Computed values

With HSE06, we obtain for a sheet of GaS (on the lattice of GaSe) a computed minimum direct energy gap of 2.317 eV.
With HSE06@PBE, we obtain for zinc-blende cadmium(II) sulfide a computed minimum direct energy gap of 1.909 eV. As measured, CdS (F-43m) has a band gap of 2.42 eV (sphalerite, 298 K).
Calculations on WMo2S6 (space group Cm) with PBE+rVV10L yield a computed minimum direct energy gap of 0.979 eV.
With PBE0@PBE, we obtain for YNbO4 (space group P21) a computed minimum direct energy gap of 5.777 eV. When YNbO4 (C2/c) is measured, the band gap is 4.1 eV (powder, absorption edge and luminescence excitation).
Calculations on In2GaP3 (space group I-4m2) (-2% biaxial strain in the (001) plane) with GW (G0W0@PBE) yield a computed minimum direct energy gap of 1.563 eV.
Calculations on AsK₂SbSn₂ (space group P3m1) with HSE06 (remark: doubtful: the step to a band edge, which was taken from another method's bands, may not hold here) yield a computed minimum direct energy gap of 0.507 eV.
Calculations on In2Si2O7 (space group C2/m) (+1.5% biaxial strain in the (100) plane) with r2SCAN yield a computed minimum direct energy gap of 3.151 eV.
With PBE0@PBE, we obtain for ordered Al₀.₇₅In₀.₂₅N (space group Pm3̄m) a computed minimum direct energy gap of 5.420 eV.
Calculations on BST 50/50 (space group Pm) with HSE06 yield a computed minimum direct energy gap of 3.724 eV. Experimentally, BaSrTi2O6 (alloy, Pm-3m) has a smallest direct gap of 3.96 eV (film, optical transmittance).
With HSE06@PBE, we obtain for ordered GeS₀.₅Se₀.₅ (space group Pmn2₁) (+1.2% biaxial strain in the (010) plane) a computed minimum direct energy gap of 1.712 eV. In the lab, unstrained GeS0.5Se0.5 (alloy, Pnma) shows a smallest direct gap of 1.38 eV (polarised absorption and photoreflectance).
Calculations on IrCoGe2 (space group P21) with HSE06 (remark: doubtful: the gap is so narrow that the bands may be crossed or inverted) yield a computed minimum direct energy gap of 0.383 eV.
Calculations on ClIn₅S₅ (space group P2₁/m) (+1.5% biaxial strain in the (001) plane) with HSE06@PBE yield a computed minimum direct energy gap of 1.993 eV.
Calculations on O₅S₂Zn (space group Pbcn) with HSE06 yield a computed minimum direct energy gap of 4.980 eV.
Calculations on ordered Mg₀.₅Zn₀.₅F₂ (space group Cmmm) with GW (G0W0@PBE) yield a computed minimum direct energy gap of 8.850 eV.
Calculations on Al2PAs (space group P3m1) (at 1 GPa) with GW (G0W0@PBEsol) yield a computed minimum direct energy gap of 2.572 eV.
With PBE, we obtain for thallium arsenic selenide (space group R3m) (+1% biaxial strain in the (10-10) plane) a computed minimum direct energy gap of 0.940 eV. Experimentally, unstrained Tl3AsSe3 (R3m) has a band gap of 1.3 eV.
With HSE06, we obtain for a 2D slab of gallium monotelluride a computed minimum direct energy gap of 2.777 eV.
Calculations on Mo₂Si₆W (space group C222) with HSE06 yield a computed minimum direct energy gap of 1.096 eV.
With HSE06@PBE, we obtain for zinc germanium dinitride (space group P2₁/c) (-1% uniaxial strain along [100]) a computed minimum direct energy gap of 2.783 eV. In the lab, unstrained ZnGeN2 (Pna21) shows a band gap of 3.2 eV (powder, diffuse reflectance at room temperature).
Calculations on ordered Sn₀.₅Ge₀.₅C₇ (space group P4̄m2) (at 8 GPa) with r²SCAN+rVV10 yield a computed minimum direct energy gap of 1.954 eV.
With PBEsol, we obtain for hexagonal diamond (carbon) a computed minimum direct energy gap of 4.926 eV. In experiments on C (diamond, Fd-3m), the smallest direct gap is 7.12 eV (natural diamond, onset of direct absorption, optical absorption).
With WC, we obtain for Hg₂Pb₃S₅ (space group C2/m) a computed minimum direct energy gap of 0.541 eV.
With r2SCAN, we obtain for Al₅As₂InSb₄ (space group Cm) a computed minimum direct energy gap of 0.899 eV.
With PBEsol, we obtain for CdHgMg₃SSe₄ (space group Pm) a computed minimum direct energy gap of 0.639 eV.
Calculations on Ga2AlSb3 (space group Imm2) (-1% uniaxial strain along [100]) with PBE yield a computed minimum direct energy gap of 0.525 eV.
With HSE06@PBE, we obtain for gamma-gallium monoselenide (space group R3m) a computed minimum direct energy gap of 1.374 eV. Experiment gives it a band gap of 2.0 eV.
Calculations on ordered In₁.₅Ga₀.₅O₃ (space group R3) (-3% biaxial strain in the (0001) plane, other dimensions held) with HSE06@PBE yield a computed minimum direct energy gap of 3.117 eV.
Calculations on ordered Na₀.₇₅Li₀.₂₅Br (space group P4̄3m) with PBE0@PBE yield a computed minimum direct energy gap of 6.132 eV.
Calculations on Al₂O₆PbSn (space group I4̄2m) with revPBE+D3(BJ) yield a computed minimum direct energy gap of 1.343 eV.
Calculations on Al₂BiO₆Sc (space group R32) with HSE06 yield a computed minimum direct energy gap of 3.589 eV.
With GFN1-xTB (tight binding), we obtain for CN₄Si₂ (space group Aea2) (+3.6% biaxial strain in the (001) plane) a computed minimum direct energy gap of 3.745 eV.
Calculations on C₇GeSi₆ (space group R3m) (+1% uniaxial strain along [11-20]) with AM05 yield a computed minimum direct energy gap of 2.984 eV.